According to PBE, GaAlAs₂ [P3m1, #156] has a V/N of 23.8 Å³/atom.

At the PBEsol level, AlGaN₂ [Pmc2₁, #26] shows a harmonic average of the effective mass of holes over crystal directions of 0.603 m_0.

At the PBE level, barium (Ba) [Fm3̄m, #225] shows an a-axis length of 6.360 Å, a crystallographic density D_x of 3.546 g/cc and a ⟨d_NN⟩ of 4.497 Å. When Ba (bcc, Im-3m) is measured, the density is 3.6 g/cm³.

At the PBEsol level, ScP [Fm-3m] (at 16 GPa) shows a V/N of 16.0 Å³/atom. As measured, ScP (Fm-3m) at ambient pressure has a volume of 18.74 Å³/atom (diffraction).

At the SCAN level, Mg₄ZnS₂Te₃ [Cm, #8] (cell parameters taken from Cd₄ZnS₂Te₃) (remark: doubtful) shows an electron band mass of 0.18 m_0.

According to LDA, stishovite (silica) [P4₂/mnm, #136] has a V/N of 7.7 Å³/atom. Measurements on SiO2 (P42/mnm) find a volume of 7.75 Å³/atom (diffraction).

According to SevenNet-l3i5+D3(BJ) (machine-learned potential), Ba₂PbSnF₈ [P4mm, #99] has a stiffness matrix element C44 of 8.89 GPa.

At the PBEsol level, ThBi [Pm-3m] shows a V/N of 29.3 Å³/atom.

At the PBEsol level, α-Ti₃C₂Si ((0001)-plane biaxial strain: +1.6%) shows a V/N of 12.0 Å³/atom. Measurements on unstrained Ti3C2Si (P63/mmc) find a volume of 11.89 Å³/atom (diffraction).

At the PBE+D3(BJ) level, HfTaVTe6 [P3m1] shows a density of electronic states g(E) within roughly 0.2 eV on either side of the Fermi level of 0.610 states/eV per atom, a spin polarisation near the Fermi level of 32.63 % and a highest spin magnetic moment among all atomic sites of 1.296 μ_B.

According to PBE, CdZn3S2Se2 [P3m1] has a calculated minimum vertical band gap of 0.699 eV.

According to PET-MAD-S 1.6 (machine-learned potential), Li₂PdIn [F4̄3m, #216] (remark: without LO-TO splitting) has a highest phonon wavenumber at q = 0 (without LO–TO splitting) of 377 cm^-1.